formula & space group & system & method & theoretical band gap [eV] & expt. \\
\hline
Al$_2$GaN$_3$ & Immm, #71 & at a pressure of 6 GPa & LDA & 2.78 & Al2GaN3 (alloy, P63mc): band gap = 4.87 eV (film, optical transmittance and reflectance) \\